Calculated properties

BEEF-vdW predicts that RbTiO(PO4) (Pna21) has an orientation-averaged shear modulus G of 45.3 GPa, an orientation-averaged Young's modulus of 113 GPa, an aggregate Poisson's ratio of 0.249, an elastic stiffness constant C11 of 137 GPa, an elastic stiffness constant C12 of 39.1 GPa and an elastic stiffness constant C13 of 42.8 GPa.
DFT-PBEsol gives Mn4Be3Si3O12S (P-43n) an orientation-averaged shear modulus G of 42.4 GPa, an orientation-averaged Young's modulus of 113 GPa, an aggregate Poisson's ratio of 0.339, an elastic stiffness constant C11 of 161 GPa, an elastic stiffness constant C12 of 96.3 GPa and an elastic stiffness constant C13 of 96.3 GPa.
revPBE+D3 predicts that Ca2N (R-3m) has an orientation-averaged shear modulus G of 17.6 GPa, an orientation-averaged Young's modulus of 45.8 GPa, an aggregate Poisson's ratio of 0.298, an elastic stiffness constant C11 of 104 GPa, an elastic stiffness constant C12 of 27.7 GPa and an elastic stiffness constant C13 of 6.9 GPa.
DFT-PBEsol gives BaZnF4 (Cmc21) an orientation-averaged shear modulus G of 24.9 GPa, an orientation-averaged Young's modulus of 65.9 GPa, an aggregate Poisson's ratio of 0.321, an elastic stiffness constant C11 of 138 GPa, an elastic stiffness constant C12 of 45.8 GPa and an elastic stiffness constant C13 of 66.9 GPa.
DFT (LDA) predicts that In2HgTe4 (I-42m) has an orientation-averaged shear modulus G of 16.1 GPa, an orientation-averaged Young's modulus of 41.6 GPa, an aggregate Poisson's ratio of 0.288, an elastic stiffness constant C11 of 46.8 GPa, an elastic stiffness constant C12 of 29.9 GPa and an elastic stiffness constant C13 of 24.2 GPa. Measurements on In2HgTe4 (I-42m) find a C11 of 43.1 GPa (defect stannite, single crystal, ultrasonic pulse superposition), a C12 of 25.4 GPa (defect stannite, single crystal, ultrasonic pulse superposition) and a C13 of 21.8 GPa (defect stannite, single crystal, ultrasonic pulse superposition).
revPBE predicts that NbN (Fm-3m) has an orientation-averaged shear modulus G of 124 GPa, an orientation-averaged Young's modulus of 326 GPa, an aggregate Poisson's ratio of 0.318, an elastic stiffness constant C11 of 643 GPa, an elastic stiffness constant C12 of 128 GPa and an elastic stiffness constant C13 of 128 GPa. In the lab, it shows a shear modulus of 165 GPa (Voigt average of elastic constants measured by neutron scattering), a Young's modulus of 360 GPa (cubic, 298 K), a Poisson's ratio of 0.26 (sound velocity), a C11 of 608 GPa (295 K, neutron scattering) and a C12 of 134 GPa (295 K, neutron scattering).
PBE+D3 gives VNaSi2O6 pyroxene an orientation-averaged shear modulus G of 67.5 GPa, an orientation-averaged Young's modulus of 169 GPa, an aggregate Poisson's ratio of 0.252, an elastic stiffness constant C11 of 221 GPa, an elastic stiffness constant C12 of 88.0 GPa and an elastic stiffness constant C13 of 52.3 GPa.
optB88-vdW gives zircon-type VGdO4 an orientation-averaged shear modulus G of 45.9 GPa, an orientation-averaged Young's modulus of 123 GPa, an aggregate Poisson's ratio of 0.340, an elastic stiffness constant C11 of 233 GPa, an elastic stiffness constant C12 of 44.7 GPa and an elastic stiffness constant C13 of 81.1 GPa.
PBE+U gives skutterudite CoAs3 an orientation-averaged shear modulus G of 83.3 GPa, an orientation-averaged Young's modulus of 200 GPa, an aggregate Poisson's ratio of 0.200, an elastic stiffness constant C11 of 238 GPa, an elastic stiffness constant C12 of 47.9 GPa and an elastic stiffness constant C13 of 47.9 GPa.
r2SCAN+rVV10 gives hexagonal MgB2 an orientation-averaged shear modulus G of 129 GPa, an orientation-averaged Young's modulus of 302 GPa, an aggregate Poisson's ratio of 0.173, an elastic stiffness constant C11 of 450 GPa, an elastic stiffness constant C12 of 52.9 GPa and an elastic stiffness constant C13 of 34.4 GPa. When it is measured, the shear modulus is 115.6 GPa (polycrystal, 295 K, resonant ultrasound spectroscopy), the Young's modulus is 272.5 GPa (ceramic, resonant ultrasound spectroscopy) and the Poisson's ratio is 0.181 (ceramic, resonant ultrasound spectroscopy).
LAK predicts that 2H-MoSe2 has an orientation-averaged shear modulus G of 24.3 GPa, an orientation-averaged Young's modulus of 60.6 GPa, an aggregate Poisson's ratio of 0.244, an elastic stiffness constant C11 of 162 GPa, an elastic stiffness constant C12 of 41.5 GPa and an elastic stiffness constant C13 of 8.5 GPa. In the lab, it shows a C11 of 191 GPa (single crystal, micro-Brillouin light scattering) and a C12 of 49 GPa (single crystal, micro-Brillouin light scattering).
vdW-DF-cx gives NaTl-type InLi an orientation-averaged shear modulus G of 13.1 GPa, an orientation-averaged Young's modulus of 35.0 GPa, an aggregate Poisson's ratio of 0.341, an elastic stiffness constant C11 of 40.6 GPa, an elastic stiffness constant C12 of 34.5 GPa and an elastic stiffness constant C13 of 34.5 GPa. In the lab, it shows a C11 of 55.89 GPa (single crystal, 293 K, ultrasonic) and a C12 of 41.69 GPa (single crystal, 293 K, ultrasonic).
RPBE gives BiAgCs2Cl6 double perovskite (Fm-3m) an orientation-averaged shear modulus G of 3.21 GPa, an orientation-averaged Young's modulus of 9.03 GPa, an aggregate Poisson's ratio of 0.405, an elastic stiffness constant C11 of 17.0 GPa, an elastic stiffness constant C12 of 15.2 GPa and an elastic stiffness constant C13 of 15.2 GPa. Measurements on BiAgCs2Cl6 (Fm-3m) find a C11 of 42.8 GPa (single crystal, 293 K, Brillouin light scattering) and a C12 of 21.2 GPa (single crystal, 293 K, Brillouin light scattering).
r2SCAN+D4 predicts that TmPO4 (I41/amd) has an orientation-averaged shear modulus G of 77.2 GPa, an orientation-averaged Young's modulus of 201 GPa, an aggregate Poisson's ratio of 0.301, an elastic stiffness constant C11 of 320 GPa, an elastic stiffness constant C12 of 34.9 GPa and an elastic stiffness constant C13 of 108 GPa. When it is measured, the Young's modulus is 162 GPa (polycrystal, 98% dense) and the Poisson's ratio is 0.303 (polycrystal, 98% dense).
BLYP gives In2SrAs2 (P63/mmc) an orientation-averaged shear modulus G of 25.7 GPa, an orientation-averaged Young's modulus of 62.3 GPa, an aggregate Poisson's ratio of 0.212, an elastic stiffness constant C11 of 71.6 GPa, an elastic stiffness constant C12 of 17.5 GPa and an elastic stiffness constant C13 of 18.5 GPa.
DFT-HSE06 predicts that zircon-type VHoO4 has an orientation-averaged shear modulus G of 56.0 GPa, an orientation-averaged Young's modulus of 149 GPa, an aggregate Poisson's ratio of 0.327, an elastic stiffness constant C11 of 256 GPa, an elastic stiffness constant C12 of 49.2 GPa and an elastic stiffness constant C13 of 90.7 GPa. In the lab, it shows a C11 of 246.4 GPa.